DFT results

Compound; Symmetry; Case; lab value; Method; Remark; Result
CsRbCd2SbBi; Pmm2; 1 + 1 superlattice; -; OFR2; doubtful: it includes the strain energy of another functional's geometry; formation energy from the elements -0.42 eV/atom
Al6RuFeLa2; P4/mmm; superlattice, 2/2 stacking; -; AM05; -; calculated E_g 0.00 eV
Ta4CoNi; Cmmm; 2 + 2 superlattice; -; r2SCAN meta-GGA; -; average distance d_avg from Co to the 10 nearest atoms 2.570 angstrom
ordered Sr0.5Ca0.5F2; P4/mmm; superlattice, 1/1 stacking; -; HSE06+BSE; -; n(589 nm) with excitonic effects 1.569
SnAlPd2; P2_1/c; superlattice, 2/2 stacking; -; r2SCAN meta-GGA; -; "density 8.579 g/cm^3; mean nearest-neighbour distance 2.563 angstrom; lattice parameter a 7.044 angstrom; lattice constant b 6.567 angstrom; length of lattice vector c 6.001 angstrom; conventional unit cell angle β 90.18 degrees"
AgSb; Pmma; -; -; r2SCAN meta-GGA; -; mean atomic volume 22.8 Å^3/atom
NbTe2; P-6m2; -; -; HSE06+D3(BJ); doubtful: it includes the strain energy of another functional's geometry; formation energy from the elements -0.51 eV/atom
CuSrBaO3; Pmmn; superlattice, 2/2 stacking; -; PBEsol+DMFT; -; "largest paramagnetic-state d-shell local moment at long times 0.286 μ_B; highest instantaneous on-site magnetic moment of the d electrons 0.901 μ_B; mass enhancement m*/m 1.649"
Hg4SrBiAs; R3m; 1 + 1 superlattice; -; DFT (PBEsol); -; mean density of states in a window of roughly ±0.4 eV centred on E_F 0.336 states/eV per atom
PbSnZr6; P-3m1; superlattice, 2/2 stacking; -; PET-OMat-S (machine-learned potential); -; mean atomic volume 22.6 Å^3/atom
CdHgS2; P4/mmm; 3 + 3 superlattice; -; DFT (PBEsol); -; mean atomic volume 20.1 Å^3/atom
AlZn2Rh4Ti; P4/mmm; -; -; r2SCAN meta-GGA; -; formation energy from the elements -0.87 eV/atom
AuCuBa4As2; P4/nmm; superlattice, 2/2 stacking; -; AM05; doubtful: it includes the strain energy of another functional's geometry; formation energy from the elements -0.72 eV/atom
Cu2C2N2SeS; Pc; 2 + 2 superlattice; -; DFT (PBEsol); -; static relative permittivity 5.9
ordered Cd0.75Mg0.25Se; R3m; -; -; r2SCAN meta-GGA; -; formation energy from the elements -0.93 eV/atom
ZrS2; Fm-3m; -; ZrS2 (P-3m1): formation enthalpy -135.3 kcal/mol (298 K); r2SCAN meta-GGA; -; formation energy from the elements -1.51 eV/atom
In2CuAsS2; I-4m2; -; -; N12; -; "reflectance at 589 nm 28.44 %; refractive index at a wavelength of 589 nm 3.142; k at 589 nm 0.638; refractive index at a wavelength of 193 nm 1.413; k at 193 nm 2.197"
V4TaZr; Pmma; superlattice, 2/2 stacking; -; r2SCAN meta-GGA; -; "Poisson's ratio (Hill) 0.440; polycrystalline P-wave velocity 4.804 km/s; speed of sound (shear waves, polycrystal) 1.573 km/s; Debye temperature from elastic wave velocities 212.8 K"
Al2MgSe2S2; P-4; superlattice, 2/2 stacking; -; DFT (PBEsol); -; "Voigt–Reuss–Hill shear modulus 20.06 GPa; Hill-averaged Young's modulus 51.28 GPa; Poisson's ratio (Hill) 0.278; polycrystalline P-wave velocity 4.616 km/s; speed of sound (shear waves, polycrystal) 2.560 km/s; Debye temperature from elastic wave velocities 297.4 K"
Re2S2TeSe; P-4m2; 2 + 2 superlattice; -; r2SCAN meta-GGA; doubtful: the gap is so narrow that the bands may be inverted; reciprocal of the direction-averaged inverse hole effective mass 0.447 m_0
PdNb; P4/nmm; -; -; HSE06 hybrid DFT; -; calculated E_g 0.00 eV
AlNiPdTi; F-43m; -; -; HSE06 hybrid DFT; -; mean density of states in a window of roughly ±0.4 eV centred on E_F 0.555 states/eV per atom
wurtzite ZnO; P6_3mc; -; bulk modulus 139 GPa (wurtzite); PET-OMat-S+D3(BJ) (machine-learned potential); -; K_0 136 GPa
VB; Pnma; -; -; vdW-DF2; -; mean density of states in a window of roughly ±0.4 eV centred on E_F 0.312 states/eV per atom
In2N; P6_3mc; -; -; DFT (PBEsol); -; mean density of states in a window of roughly ±0.4 eV centred on E_F 0.257 states/eV per atom
Ti4Cd2SiC; P2/c; superlattice, 2/2 stacking; -; r2SCAN meta-GGA; -; mean atomic volume 17.0 Å^3/atom
Ta2YLaO8; P2; superlattice, 1/1 stacking; -; HSE06 hybrid DFT; -; calculated E_g 5.60 eV
ZrCeS4; P4/mmm; superlattice, 1/1 stacking; -; MS-PBEl; -; mean atomic volume 22.1 Å^3/atom
Al2Cu2Co; Imm2; -; -; DFT (PBEsol); -; formation energy from the elements -0.15 eV/atom
SnAt2; -; freestanding sheet, two monolayers stacked with a 180° twist, astatine above astatine; -; r2SCAN+rVV10; -; "lattice parameter a 4.524 angstrom; mean nearest-neighbour distance 3.261 angstrom; vertical distance between the top and bottom atoms 11.94 angstrom; centre-to-centre interlayer spacing 8.033 angstrom"
InCo2Cr Heusler alloy; -; -; -; DFT (PBEsol); -; calculated E_g 0.00 eV
wurtzite CdS; P6_3mc; -; volume 25.12 Å³/atom (diffraction); DFT (PBEsol); -; mean atomic volume 24.8 Å^3/atom